First-principles data

compound, space group, system, method, computed VBM–CBM gap [eV], experimental value
NiWO4, P2/c, +2% biaxial strain in the (010) plane, LAK, 1.97, "unstrained NiWO4 (monoclinic wolframite, P2/c): band gap 3.0 eV (powder, 300 K, optical absorption)"